When Cd incorporated on the Ag sublattice (Cd$_{Ag}$) (next to 1 Ag, 7 Cu and 4 Sn) in Sn$_4$Cu$_8$Ag$_3$Au (space group Cm, No. 8) (1 out of 6) is calculated with DFT-PBE, the electronic density of states near the Fermi level (within about 0.4 eV) is 0.296 states/eV per atom.
When TiGeSi (space group Fdd2, No. 43) is calculated with DFT-r2SCAN, the formation energy per atom is -0.4 eV atom⁻¹.
We ran MACE-MPA-0 (machine-learned potential) on BiBa$_2$Sb$_2$ (space group Immm, No. 71) and found that its volume per atom is 37 Å³ per atom. In the lab, it shows a volume of 36.55 Å³/atom (293 K, diffraction).
We ran DFT-PBEsol on beta-Ge3N4 (space group P63/m) and found that its mass per unit volume is 5.258 g/cc, its avg. NN distance r$_{NN}$ is 1.836 Å, its a is 8.051 Å, its c lattice constant is 3.082 Å and its average bond length from Ge to its 4 closest atoms is 1.840 Å. Experimentally, Ge3N4 (P63/m) has a = 8.032, c = 3.078 Å (β). Experimentally, Ge3N4 (hexagonal) has a density of 5.25 g/cm³ (powder, 298 K).
We ran DFT (LDA) on the (010) surface of monoclinic ZrO2 (space group P21/c) (5.2 Å film) and found that its calculated min. direct gap is 2.198 eV. In experiments on bulk ZrO2 (monoclinic, P21/c), the smallest direct gap is 5.3 eV (electron energy loss spectroscopy).
We ran vdW-DF-cx on Cd substituting for Al (site 1 of 4) in GaAl4P5 (space group Cm) (1 in 12) (remark: doubtful: it includes the strain energy of another functional's geometry) and found that its ΔE$_{sub}$ is 2.1 eV.
We ran DFT-PBEsol on the (100) surface of TiNbO4 (space group Cmmm) (13.2 Å film) and found that its E$_{surf}$ is 0.7 J m-2.
When GdScO3 (space group Pnma) is calculated with DFT-PBEsol, the volume per atom is 12 Å³ per atom. In the lab, it shows a volume of 12.47 Å³/atom (diffraction).
When SiGe$_2$N$_4$ (space group I-42d, No. 122) is calculated with DFT-PBE, the mean clamped-ion dielectric constant is 5.410, the long-wavelength index of refraction (isotropic average) is 2.326 and the birefringence Δn (n$_e$ − n$_o$) is -0.011.
We ran DFT-PBE on AlGa$_4$P$_4$N (space group Cm, No. 8) and found that its average bond length from P to its 4 closest atoms is 2.365 Å and its average bond length from N to its 4 closest atoms is 2.080 Å.
We ran PET-MAD-S 1.6 (machine-learned potential) on the (010) facet of ordered Ga$_{0.5}$Al$_{0.5}$As (space group Cm, No. 8) (film 10.1 angstroms in thickness) and found that its E$_{surf}$ is 0.8 J m-2.
We ran revTPSS on γ-Ca$_3$P$_2$O$_8$ and found that its calculated electronic band gap is 5.7 eV.